How well do first-principles methods describe Sc2(SeO4)3 (P21/c)?

Volume: calculated: r²SCAN 15.08 Å³/atom | experiment: 15.02 Å³/atom (diffraction)
Density: calculated: r²SCAN 3.36 g/cm³ | experiment: 3.37 g/cm³ (monoclinic, X-ray density)